Computed values

1. Ni3FeMn2 (space group Pmmm, no. 47), -3% [100] uniaxial strain, lateral dimensions fixed: vdW-DF-cx net moment 0.94 μB/atom
2. Co3Ru2W (space group P3m1, no. 156): PBE net moment 0.60 μB/atom
3. Pb2CuTeO6 (space group I4/m), -1% biaxial strain in the (001) plane: HSE06 net moment 0.10 μB/atom
4. D022 GaMn3, +3% uniaxial deformation along [100]: revTPSS net moment 0.42 μB/atom; vs measured: unstrained GaMn3 (D022, I4/mmm): saturation moment per atom = 0.26 μB
5. Ni3Pt3Fe2 (space group P4mm, no. 99), +2% [001] uniaxial strain, lateral dimensions fixed: AM05 net moment 1.15 μB/atom
6. L10-ordered GaMn: r²SCAN+rVV10 net moment 1.43 μB/atom
7. AlCoCu2 (space group P-3m1, no. 164): PBE net moment 0.00 μB/atom
8. Cu3Mn3AsSb2 (space group P3m1): PBE net moment 1.44 μB/atom
9. Co3Ti3Ge2Si (space group P-6, no. 174), biaxial ε∥ = +1.5%, (10-10) plane: LDA net moment 0.00 μB/atom
10. VAsH (space group Cmmm): PBEsol (remark: not the ground state) net moment 0.00 μB/atom
11. Sr2FeMoO6 (strontium ferromolybdate) (space group Fm-3m, no. 225), external pressure of 2 GPa: vdW-DF-cx net moment 0.40 μB/atom; vs measured: Sr2FeMoO6 (I4/m) at ambient pressure: saturation moment per atom = 0.3 μB (magnetization)
12. TaRuBa2O6 (space group P4/mmm, no. 123), biaxial ε∥ = +2%, (001) plane: SCAN net moment 0.00 μB/atom
13. V3Nb3C4 (space group P4mm, no. 99), external pressure of 2.5 GPa: r2SCAN net moment 0.20 μB/atom
14. Mn2CoFe (space group Fm-3m, no. 225): r2SCAN net moment 2.38 μB/atom
15. VSeTe (space group P-3m1), P-3m1 order with 10% unlike pairs: PBE+D3(BJ) net moment 0.29 μB/atom
16. NiPtCo2 (space group Cmmm, no. 65): PBEsol net moment 1.11 μB/atom
17. MoV2KO8 (space group C2/m, no. 12): PBE+U net moment 0.00 μB/atom
18. V3S4Se2 (space group P-3m1, no. 164), +0.5% uniaxial deformation along [11-20]: PBE+D2 (remark: doubtful) net moment 0.01 μB/atom
19. NbVO4 (space group I-4m2, no. 119), biaxial ε∥ = -0.5%, (100) plane: PBEsol net moment 0.31 μB/atom
20. L10 iron palladium, FM state: vdW-DF-C09 net moment 1.62 μB/atom; vs measured: Fe0.5Pd0.5 (alloy, Fm-3m): saturation moment per atom = 1.604 μB
21. VMoS4 (space group P-6m2, no. 187), external pressure of 1.5 GPa: rev-vdW-DF2 net moment 0.11 μB/atom
22. MnCuTe2 (space group P-3m1): PBEsol net moment 0.94 μB/atom
23. FeB2N3 (space group R32, no. 155), biaxial ε∥ = -0.8%, (0001) plane: rev-vdW-DF2 net moment 0.17 μB/atom
24. Ga2Fe (space group P4/mmm, no. 123), using the FeSi2 cell parameters: PBEsol net moment 0.15 μB/atom
25. CoFe4 (space group Fmmm, no. 69), +1.5% uniaxial deformation along [100]: PBEsol net moment 2.20 μB/atom
26. Mn2SrF8 (space group I422, no. 97): r2SCAN net moment 0.00 μB/atom
27. CoCl2 (cobalt(II) chloride), two-dimensional structure: PW91 net moment 1.00 μB/atom
28. Bi4CrMo (space group C2, no. 5), +3% uniaxial deformation along [001]: LDA (remark: doubtful: the run may have ended in a false, metastable or unconverged electronic or spin state) net moment 0.00 μB/atom
29. MnCr3Se4 (space group P2/m, no. 10): PBEsol (remark: not the ground state) net moment 1.79 μB/atom
30. FeCaOS (space group Cmc2_1, no. 36): MS2 net moment 0.00 μB/atom
31. NiPtIrFe (space group P2/m, no. 10): PBEsol (remark: not the ground state) net moment 1.02 μB/atom
32. ReMo3S4Se4 (space group P-6m2, no. 187): PBEsol net moment 0.01 μB/atom